First-principles data

formula, symmetry, case, theory, remark, theoretical Eg (direct) [eV], lab value
tetragonal CdMgTe2, I-42d, +2% strain applied along the [001] axis, PBE0, -, 2.992, -
tausonite (O3SrTi), -, -, DFT (r2SCAN), -, 2.649, "smallest direct gap 3.75 eV (cubic perovskite, Γ-Γ)"
GeSe4Sn, -, two-dimensional structure, DFT-PBE, -, 0.416, -
2H-LiNbS2, -, -, PBE0@PBE, -, 2.769, -
orthorhombic Sb2Se3, Pnma, -, PBE+D3(BJ), -, 0.815, "smallest direct gap 1.17 eV (orthorhombic, 298 K)"
GeSiO4, Cmmm, +2% uniaxial strain along [001], PBE+D3(BJ), -, 2.750, -
WMoS4, P-3m1, -2% biaxial strain in the (0001) plane, PBE+D3(BJ), -, 1.777, "unstrained WMoS4 (alloy, P63/mmc): smallest direct gap 1.92 eV (80 K, reflectance)"
alpha-PbO2-type O2Sn, -, -, GW (G₀W₀@PBE), -, 2.703, "O2Sn (Pbcn): band gap 3.74 eV (film, optical transmission)"
trigonal IMgSbZn, P3m1, using the MgZnAsI cell parameters, r2SCANh, -, 0.293, -
Hf2N2FBr, -, sheet, HSE06@PBE, -, 3.716, -
Sb2O3, Pccn, -, HSE03, -, 2.605, "band gap 3.32 eV (powder, UV-Vis diffuse reflectance)"
AuHO2, -, two-dimensional structure, PBE0@PBE, -, 4.278, -
rhombohedral In3O6Sc, R3, "biaxial ε∥ = +1.6%, (0001) plane", PBE0, -, 4.170, -
Cd3ZnSe4, P21, +1.5% uniaxial strain along [001], DFT-PBE, -, 0.802, -
ZrCl4, P2/c, -, HSE06@PBE, -, 5.206, -
rutile-type O2Zr, P4_2/mnm, "biaxial ε∥ = -2.25%, (001) plane", DFT-PBE, -, 3.652, "unstrained O2Zr (monoclinic, P21/c): smallest direct gap 5.3 eV (electron energy loss spectroscopy)"
3R-MoSSe, R3m, +2% uniaxial strain along [11-20], GW (G₀W₀@PBE), -, 2.038, -
monoclinic Ga4N6ScY, Cm, -, GW (G₀W₀@PBE), -, 3.680, -
HfTiSe4, P21/m, -, HSEsol, "doubtful: the step to a band edge, which was taken from another method's bands, may not hold here", 0.833, -
Sn3Se4S2, -, sheet, HSE06@PBE, -, 2.036, -
Cl2Hg, -, two-dimensional structure, DFT-PBEsol, -, 2.520, -
TiSiC2, R3m, -, B3LYP, -, 2.620, -
orthorhombic HfO6Si2, C222, -, PBE0, -, 7.676, -
antifluorite Li2Te, -, -, DFT-PBE, -, 3.174, -